Within DFT-PBEsol, MgSiCSe (R3m, No. 160) (remark: without LO-TO splitting) is found to have a highest-frequency Γ mode without LO–TO splitting of 989 cm-1.
GeSi5 (I-4m2, No. 119) (under an applied pressure of 1 GPa) was studied in MS2, where its calculated energy gap equals 0.97 eV.
Within PET-OMAD-S (machine-learned potential), Ti2VCN2 (P3m1) (remark: without LO-TO splitting) is found to have a highest-frequency Γ mode without LO–TO splitting of 671 cm-1.
Within DFT-PBEsol, Mg4HfSnSi2N8 (P1) is found to have a calculated direct gap E_g,dir of 2.842 eV.
AlIn2GaAs4 (P-42m) was studied in DFT-r2SCAN, where its calculated direct gap E_g,dir equals 0.737 eV.
Within DFT-PBEsol, Ga2AlN3 (Cc, No. 9) is found to have a theoretical density of 5.215 g/cm3, a ⟨d_NN⟩ of 1.909 Å, an a-axis lattice constant of 5.458 Å, a lattice constant b of 9.451 Å, a unit cell dimension c of 5.459 Å and a lattice angle β of the conventional cell of 109.5 degrees.
Within PET-OMat-S (machine-learned potential), Hg4Zn4S7Se (P3m1) is found to have an elastic stiffness coefficient c44 of 20.67 GPa.
LiBaAs (P-6m2, No. 187) (ε_biax = -1.2% in the (0001) plane) was studied in GW (G0W0 from PBEsol), where its calculated direct gap E_g,dir equals 1.058 eV.
Within DFT-PBE, ScNbGe2 (Amm2, No. 38) is found to have a formation energy per atom of -0.40 eV per atom.
K4RuIrO6 (C2, No. 5) was studied in SevenNet-l3i5 (machine-learned potential), where its bulk modulus B_0 equals 94 GPa.
CoNiRu (Imm2, No. 44) was studied in DFT-PBE, where its calculated energy gap equals 0.00 eV.
Experimentally, GaInO3 (P63/mmc) has a volume of 11.42 Å³/atom (diffraction). Within DFT-PBE, GaInO3 (R-3c, No. 167) is found to have an atomic volume of 11.2 Å³ per atom.
Within TPSS, TiZr2TaSi4 (Pmm2, No. 25) is found to have a N(E) within ~0.2 eV of E_F of 0.427 states/eV per atom.
Within DFT-PBE, FeNiB (Amm2, No. 38) (uniaxial [001] strain of +0.5%) is found to have a N(E) within ~0.4 eV of E_F of 0.819 states/eV per atom, a spin polarization P close to the Fermi level of -31.24 %, a maximum atom-resolved spin moment of 1.900 Bohr magnetons, a strain energy E_s of 0.242 meV per atom and a σ (uniaxial, tension positive) of 1.559 GPa.
low cristobalite (silicon dioxide) ([001]–[100] shear strain: +6.75%) was studied in PET-MAD-S 1.6 (machine-learned potential), where its strain energy E_s equals 14.10 meV per atom and its stress in shear equals 4.484 GPa.
Within PET-OMAD-S (machine-learned potential), RuPtPdNi (Pmmm, No. 47) ([001]–[010] shear strain: +3%) is found to have a strain energy E_s of 5.002 meV per atom and a stress in shear of 3.974 GPa.
SnSiGe2 (Pmm2, No. 25) was studied in DFT-r2SCAN, where its calculated energy gap equals 0.00 eV.
Measurements on unstrained CuS (P63/mmc) find a volume of 17.01 Å³/atom (diffraction). CuS (P42/mmc) (+1.6% uniaxial strain along [100]) was studied in DFT-PBEsol, where its atomic volume equals 17.5 Å³ per atom.
When unstrained BN (hexagonal (layered), P63/mmc) is measured, a = 2.504, c = 6.661 Å. When unstrained BN (hexagonal, P63/mmc) is measured, the density is 2.28 g/cm³. h-boron nitride (ε_biax = +1.5% in the (0001) plane) was studied in rev-vdW-DF2, where its a-axis lattice constant equals 2.548 Å, its unit cell dimension c equals 6.564 Å, its theoretical density equals 2.234 g/cm3, its ⟨d_NN⟩ equals 1.471 Å, its minimum first-shell coordination distance d_min of N equals 1.471 Å and its longest N–X distance (X = first-shell neighbor) equals 1.471 Å.
FeTi2S3Se (Cm, No. 8) was studied in DFT-PBEsol, where its N(E) within ~0.2 eV of E_F equals 0.556 states/eV per atom.
Zn2Sn2P3As (C2, No. 5) was studied in DFT-PBEsol, where its minimum first-shell coordination distance d_min of P equals 2.357 Å and its longest P–X distance (X = first-shell neighbor) equals 2.529 Å.
GaAlP2 (P3m1) (P3m1 order with 12% unlike pairs) was studied in RPBE, where its formation energy per atom equals -0.52 eV per atom.
Within PET-OMat-S (machine-learned potential), Fe2OSe (I-4m2, No. 119) (remark: not the ground state; without LO-TO splitting) is found to have a highest-frequency Γ mode without LO–TO splitting of 407 cm-1.
Within DFT (LDA), orthorhombic dicobalt silicide (spin polarisation off) is found to have a N(E) within ~0.4 eV of E_F of 1.063 states/eV per atom.
Ag2TaNbO6 (Fm-3m) was studied in DFT-PBEsol (remark: doubtful), where its effective mass of electrons equals 0.33 mₑ.
cubic K2AgSbCl6 (under an applied pressure of 4 GPa) was studied in WC, where its calculated energy gap equals 0.85 eV.
Mo4FeCoB4 (P4/m, No. 83) (ε_biax = -2% in the (110) plane) was studied in DFT (LDA), where its calculated energy gap equals 0.00 eV.
Within GW (G0W0 from PBE), HfSiO4 (hafnium orthosilicate) (I-4m2, No. 119) (+1.5% biaxial strain in (001), no Poisson relaxation) is found to have a calculated direct gap E_g,dir of 6.268 eV.
Ca4FeTaO8 (Cmmm, No. 65) (lattice fixed to that of Sr4FeTaO8) was studied in PBE+U, where its net magnetization equals 0.36 μB per atom.
Ag3PbP7 (P2_1/m, No. 11) was studied in HSE06@PBE, where its calculated energy gap equals 1.23 eV.
In the lab, GaAs0.25Sb0.75 (alloy, F-43m) shows a band gap of 0.68 eV (polycrystal, 300 K, optical). Ga4Sb3As (P-43m) was studied in DFT (LDA), where its calculated energy gap equals 0.00 eV.
Bi2RuAlO6 (I4/m) was studied in LDA+U, where its net magnetization equals 0.10 μB per atom.